Simulation summary

crystal, space group, case, theory, remark, result, observed
Co6AgIr, P-6m2, 1 + 1 superlattice, PET-OMat-S (machine-learned potential), -, Debye temperature ΘD from the average sound velocity 363.3 K, -
MoSe2, -, "sheet, two layers, turned 180°, Se over Se", MACE-MPA-0+D3(BJ) (machine-learned potential), -, bilayer binding energy 0.312 J/m2, -
SnGeSeS, Cm, 4 + 4 superlattice, PBEsol, -, mass density 5.357 g/cm^3; mean nearest-neighbour (NN) spacing 2.591 Å; a-axis length 5.742 Å; length of lattice vector b 5.695 Å; c-axis lattice parameter 22.99 Å; angle β between the conventional lattice vectors a and c 94.05 °, -
Co4AgAuZn2, P2/m, 1 + 1 superlattice, PBE, -, theoretical band gap 0.00 eV, -
Ti2Ga, P63/mmc, -, MACE-MPA-0 (machine-learned potential), -, average volume per atom 16.3 A^3/atom, volume = 16.15 Å³/atom (diffraction)
GaSe, -, freestanding sheet, HSEsol, -, theoretical band gap 2.91 eV, -
HfZrN2, P-6m2, -, r2SCAN, -, theoretical band gap 0.00 eV, -
ZrTiN2, P4/mmm, 3 + 3 superlattice, MACE-MPA-0 (machine-learned potential), -, average volume per atom 11.1 A^3/atom, -
MoSeTe, -, "freestanding sheet, two layers, turned 180°, Te over a hollow", r2SCAN, doubtful, E_vac − E_CBM 4.97 eV, -
Fe2MnCoB4, Pm, 1 + 1 superlattice, TPSS, -, DOS near EF (about ±0.4 eV) 0.635 states/eV per atom; DOS spin polarization near EF -51.02 %; highest spin moment of any atom 1.621 μ_B, -
Ca3Pb, Pm-3m, -, PET-MAD-S 1.6 (machine-learned potential), -, average volume per atom 32.1 A^3/atom, -
MoS2, -, "freestanding sheet, two layers, parallel, S over a hollow", r²SCAN+rVV10, -, theoretical band gap 1.30 eV, -
BaZnNF, P4/nmm, -, PET-MAD-S 1.6 (machine-learned potential), -, average volume per atom 16.1 A^3/atom, -
hcp Ni, P6_3/mmc, -, PBE, -, DOS near EF (about ±0.4 eV) 1.732 states/eV per atom; DOS spin polarization near EF -68.66 %; highest spin moment of any atom 0.604 μ_B, "Ni (fcc, Fm-3m): ordered moment = 0.6 μB (for Ni, 0 K, neutron diffraction)"
Sb2Se2Te, -, "sheet, two layers, turned 180°, Se over Te", HSE06, -, theoretical band gap 0.92 eV, -
Ni3Sn2BiSb, Pm, 2 + 2 superlattice, PET-OMat-S (machine-learned potential), -, enthalpy of formation -0.15 eV/atom, -
Zn6SSe5, Cm, -, PBEsol, -, enthalpy of formation -0.68 eV/atom, -
ZrTi2PdSi4, Pm, -, PET-OMat-S (machine-learned potential), -, enthalpy of formation -0.61 eV/atom, -
Bi2S3, -, "freestanding sheet, two layers, parallel, S over Bi", PBEsol+D3(BJ), -, bilayer binding energy 0.567 J/m2, -
In2GaAlAs4, Pm, -, PBE, -, mean bond length at the As site for 4-fold coordination 2.586 Å, -
PtNiSi2, Pmc2_1, -, MACE-MPA-0 (machine-learned potential), -, enthalpy of formation -0.58 eV/atom, -
Sr2HfTaO6, P4/mmm, 1 + 1 superlattice, PBEsol, -, bulk modulus K 187 GPa, -
VGeO4, Cmmm, 1 + 1 superlattice, SevenNet-0 (machine-learned potential), -, Debye temperature ΘD from the average sound velocity 602.5 K, -
Sn2Ge2SSe3, Pm, 4 + 4 superlattice, GLLB-SC, -, electron band mass 0.25 m0, -
Cd2SSe, P3m1, -, PBEsol, -, a-axis length 4.215 Å; c-axis lattice parameter 6.884 Å; mass density 5.265 g/cm^3; mean nearest-neighbour (NN) spacing 2.555 Å; mean bond length at the Se site for 4-fold coordination 2.620 Å, -
HfZrCN, P3m1, 4 + 4 superlattice, PET-MAD-S 1.6 (machine-learned potential), -, enthalpy of formation -1.41 eV/atom, -
Cd4S2TeSe, P-4m2, 3 + 3 superlattice, PET-MAD-S 1.6 (machine-learned potential), -, enthalpy of formation -0.73 eV/atom, -
WMoRu6, P-6m2, -, RPBE, -, DOS near EF (about ±0.4 eV) 0.990 states/eV per atom, -
La2CF, R-3m, -, WC, -, DOS near EF (about ±0.4 eV) 0.350 states/eV per atom, -
CoI2, -, "freestanding sheet, two layers, turned 180°, I over a deeper I", LDA, -, magnetization M 0.34 μB per atom, -
InGaS2, -, "freestanding sheet, two layers, turned 180°, S over S", HSE06, doubtful, E_vac − E_CBM 3.83 eV, -
Pt2GeSi, Pmc2_1, -, PBEsol, -, DOS near EF (about ±0.4 eV) 0.257 states/eV per atom, -